We ran rVV10 on C<sub>6</sub>H<sub>2</sub>F<sub>4</sub>O<sub>2</sub> in P2<sub>1</sub>/c, monoclinic ((010) in-plane biaxial strain of +3%, no out-of-plane cell relaxation) (remark: doubtful) and found that its hole mass (harmonic mean over directions) is 7.806 m_e.

When CuPt<sub>8</sub> in I4/mmm, tetragonal is calculated with r2SCAN, the volume is 14.9 Å³ per atom.

We ran PBEsol on MoW<sub>3</sub>O<sub>12</sub> in I4mm, tetragonal (under biaxial strain of +2% in the (110) plane) and found that its energy relative to the unstrained cell is 7.302 meV/atom and its mean in-plane stress, positive in tension is 4.293 GPa.

We ran PBEsol on In<sub>5</sub>Pd<sub>4</sub>Fe in P4/mmm, tetragonal and found that its density is 10.44 g/cm³, its mean distance to the nearest neighbour is 2.785 Å, its lattice constant a is 3.203 Å, its lattice constant c is 16.37 Å and its mean distance from the Fe site to its 8 nearest neighbours is 2.733 Å.

We ran r2SCAN on Ca2CdPSb in Cmc21 (-1% uniaxial strain along [100]) (remark: doubtful) and found that its electron effective mass is 0.32 electron masses.

When Ga<sub>4</sub>In<sub>3</sub>P<sub>3</sub>Sb<sub>4</sub> in R3m, rhombohedral (+1.5% uniaxial deformation along [0001]) is calculated with PET-MAD-S 1.6 (machine-learned potential), the volume is 27.8 Å³ per atom.

We ran r2SCAN on CoRh<sub>3</sub> in P6<sub>3</sub>/mmc, hexagonal and found that its density of states within about 0.2 eV of the Fermi level is 0.825 states/eV per atom, its spin polarisation near the Fermi level is -15.47 % and its largest spin moment on one atom is 2.233 μB.

When HgYCsSe<sub>3</sub> in Cmcm, orthorhombic is calculated with M08-HX, the calculated band gap is 4.61 eV. Measurements on it find a band gap of 2.54 eV (orthorhombic, single crystal, (001) face, measured on (001) crystal face).

When CdCuTlS<sub>2</sub> in P2/c, monoclinic is calculated with PBEsol (remark: without LO-TO splitting), the highest zone-center phonon is 408 cm⁻¹.

We ran r2SCAN on distrontium stannate in P2<sub>1</sub>/c, monoclinic (-0.8% uniaxial deformation along [010]) and found that its lattice constant a is 6.110 Å, its lattice constant b is 7.423 Å, its lattice constant c is 11.23 Å, its density is 5.153 g/cm³, its mean distance to the nearest neighbour is 2.100 Å and its shortest distance from O to its first shell of neighbours is 1.933 Å.

When Hf3Pd2In3 in P-62m is calculated with PET-MAD-S 1.6 (machine-learned potential), the bulk modulus is 114 GPa.

When IrHgF<sub>6</sub> in R-3, rhombohedral is calculated with PBEsol, the density of states within about 0.2 eV of the Fermi level is 0.758 states/eV per atom, the spin polarisation near the Fermi level is -96.66 %, the shear modulus (Hill average) is 8.17 GPa, the Young's modulus (Hill average) is 22.28 GPa, the elastic constant C11 is 34.02 GPa and the elastic constant C12 is 18.14 GPa.

We ran r2SCAN+D3(BJ) on GaSe<sub>3</sub> in Cmcm, orthorhombic and found that its volume is 23.0 Å³ per atom.

When CdRhSr<sub>2</sub>N in P4/mmm, tetragonal (+2% uniaxial deformation along [001]) is calculated with revTPSS, the density of states within about 0.2 eV of the Fermi level is 0.415 states/eV per atom.

We ran rVV10 on Hg<sub>5</sub>BeTe<sub>6</sub> in P3m1, trigonal (remark: doubtful: it includes the strain energy of another functional's geometry) and found that its formation energy is -0.01 eV per atom.

We ran MACE-MPA-0 (machine-learned potential) on SnSiO<sub>4</sub> in Pmma, orthorhombic and found that its volume is 22.7 Å³ per atom.

When CrAu3 in Pm-3m is calculated with PBEsol, the volume is 16.5 Å³ per atom.

We ran r2SCAN on Y<sub>4</sub>N<sub>3</sub> in R-3m, rhombohedral (at 8 GPa) and found that its density of states within about 0.2 eV of the Fermi level is 0.237 states/eV per atom.

When Sn<sub>3</sub>Mg<sub>2</sub>Pb<sub>3</sub>S<sub>8</sub> in Cm, monoclinic is calculated with r2SCAN, the calculated smallest direct gap is 0.258 eV.

When Sc3SiSe2 in C2/c is calculated with r2SCAN, the formation energy is -1.56 eV per atom.

When Cu2ZnSnS4 in Aem2 is calculated with r2SCAN, the formation energy is -0.50 eV per atom. Experimentally, Cu2ZnSnS4 (I-4) has a formation enthalpy of -467.6 kJ/mol, or -0.6058 eV/atom.

When beta-chromium heminitride is calculated with PBEsol, the volume is 9.3 Å³ per atom. Measurements on Cr2N (P-31m) find a volume of 9.97 Å³/atom (diffraction).

When Ni3Ti-type Pt<sub>3</sub>Ti (under biaxial strain of -2% in the (0001) plane) is calculated with r2SCAN-L (remark: doubtful: the average over energy may be far from the value at the Fermi level itself, and can even change the other way), the density of states within about 0.4 eV of the Fermi level is 0.556 states/eV per atom.

When LiGe<sub>2</sub>P<sub>3</sub> in Imm2, orthorhombic is calculated with r2SCAN, the hole mass (harmonic mean over directions) is 0.636 m_e, the shear modulus (Hill average) is 34.52 GPa, the Young's modulus (Hill average) is 86.87 GPa, the Poisson's ratio (Hill average) is 0.258 and the longitudinal speed of sound in a polycrystal is 5.641 km/s.